Calculated properties

With at 0 K, r²SCAN+rVV10, we obtain for HgAl₂Te₄ (I4̄2m) a maximum rij^S of 9.57 pm/V, a maximum clamped electro-optic figure of merit n³r of 239.2 pm/V and a n³r^S/ε in the optimum orientation (ε ∥ applied field) of 17.86 pm/V.

Calculations on KCd₄As₃ (R3̄m) with r²SCAN+rVV10 yield a net magnetization of 0.00 μ_B/atom.

With r²SCAN+rVV10, we obtain for Mn3SeS2 (I4/mmm) a conduction-band density of states effective mass of 3.43 mₑ, a lightest principal electron mass of 1.45 mₑ, an electron effective mass in the heaviest direction of 1.56 mₑ, a CB to CB+1 separation ΔE at the CBM k-point of 0.48 eV, a hole density-of-states effective mass of 0.50 mₑ and a smallest principal effective mass of holes of 0.28 mₑ.

Calculations on MgInBr₃ (Cmcm) with r²SCAN+rVV10 with independent particles and HSE06's gap, at long wavelengths yield an independent-particle birefringence Δn in the long-wavelength limit of 0.017 and an independent-particle refractive index in the long-wavelength limit of 2.11.

With r²SCAN+rVV10, averaged at 300 K, we obtain for ZnGeSbP (Cc) an average hole effective mass of 0.27 mₑ.

Calculations on CaZn₄Al (Cmmm) with r²SCAN, from the optical spectrum yield a Drude plasma energy ħω_p of 5.93 eV.

With HSE, we obtain for calcium tungstate (I4₁/a) a calculated energy band gap of 5.70 eV.

With PBEsol with the coupling to phonons, we obtain for CaTaN₂ (R3̄m) a Sommerfeld coefficient of 5.36 mJ/(mol K²).

Calculations on spinel MgRh₂O₄ (temperature: 300, grain: 20) with r²SCAN yield a highest principal lattice thermal conductivity (LTC) at 300 K from an r2SCAN phonon BTE calculation of 55.96 W/m·K, a Tr(κL)/3 of the isotopically pure material at 300 K (BTE, r2SCAN functional) of 56.25 W/m·K, a r2SCAN BTE 4ph share of heat-carrying phonon scattering at T = 300 K of 3 % and a phonon mean free path at 50% cumulative lattice thermal conductivity at 300 K (BTE, r2SCAN) of 205.1 nm.

Calculations on Ba₂SeCl₂ (P4̄m2) with HSE yield a calculated direct band gap of 2.65 eV.

With r²SCAN+rVV10, we obtain for Sr₂RuH₆ (Fm3̄m) a ΔEf of -0.71 eV per atom.

Calculations on ZnZrN₂ (R3̄m) with r²SCAN+D4 with independent particles and r²SCAN+D4's gap yield a high-frequency dielectric constant ε∞ in the independent-particle approximation of 8.49 and a spread of the absorption onset energy E_onset between polarisations of 0.81 eV.

With GGA-PBE, we obtain for CaZnGa₄ (P6̄m2) a min. plasma freq. over all directions of 6.89 eV, a maximum directional plasma frequency ωp,max of 7.23 eV, a Fermi velocity (RMS average) of 9.69 10⁵ m/s, a resistivity–MFP product of 10.2 10⁻¹⁶ Ω m², a best-axis ρλ product of 9.3 10⁻¹⁶ Ω m² and a ρλ along the worst axis of 10.6 10⁻¹⁶ Ω m².

Calculations on KCaIrH₆ (F4̄3m) with r²SCAN yield an electronic part of the relative permittivity (εel) of 3.48, a wavenumber of the lowest optical phonon at the Γ point of 128 cm⁻¹, a maximum phonon frequency ω_max at Γ (with NAC) of 2052 cm⁻¹ and a mean infrared-active phonon frequency of 133 cm⁻¹.

With HSE, we obtain for silver gallium telluride (P4̄m2) a cell volume per atom of 30.9 Å^3/atom. In the lab, AgGaTe2 (I-42d) shows a volume of 29.51 Å³/atom (diffraction).

Calculations on LiI (P63mc) with r²SCAN, of the electrons alone, at long wavelengths yield an index of refraction of 1.738 and a birefringence magnitude of 0.009. Experimentally, LiI (NaCl type, Fm-3m) has a refractive index of 1.96 (single crystal, at 470 nm).